Task: estimate the M06-2X result for AsSbSiZn in Pc, No. 7 (2 + 2 superlattice).
Answer: calculated band gap 3.41 eV

Task: estimate the v2-sregTM result for HfCoPdIn in P4/nmm.
Answer: calculated band gap 0.00 eV

Q: What does HSE06 hybrid DFT give for AlAsCsH in P3m1, No. 156?
A: The calculated band gap is 2.69 eV.

Task: estimate the mBJ result for HNbSSe in R3m, No. 160 (1 + 1 superlattice).
Answer: calculated band gap 1.80 eV

Q: What does HSE06 hybrid DFT give for rutile tin(IV) oxide?
A: The calculated band gap is 2.84 eV.
When it is measured, the band gap is 3.54 eV (rutile, 298 K, direct).

Task: estimate the r2SCAN meta-GGA result for indium(II) telluride (InTe) in P6$_{3}$/mmc, No. 194.
Answer: calculated band gap 0.00 eV
In experiments on InTe (I4/mcm), the band gap is 0.22 eV (polycrystal, optical absorption).

Q: What does vdW-DF3-opt1 give for Cu$_{6}$InSn in P4/nmm, No. 129 (2 + 2 superlattice)?
A: The calculated band gap is 0.00 eV.

Task: estimate the r2SCAN+D4 result for a two-dimensional (2D) nanosheet of lutetium oxide bromide (LuOBr) (two layers, parallel, Br over O).
Answer: calculated band gap 4.23 eV

Q: What does HSE06 hybrid DFT give for In$_{8}$S$_{2}$SeTe in Pmm2, No. 25 (1 + 1 superlattice)?
A: The calculated band gap is 0.00 eV.

Q: What does DFT-LDA give for Au$_{6}$CuIn$_{2}$Pd in P3m1, No. 156 (1 + 1 superlattice)?
A: The calculated band gap is 0.00 eV.

Task: estimate the GGA-PBEsol result for SSe$_{2}$TeZr$_{8}$ in Cm, No. 8 (1 + 1 superlattice).
Answer: calculated band gap 0.00 eV

Q: What does rev-vdW-DF2 give for a sheet of GaTeSiAs?
A: The calculated band gap is 1.05 eV.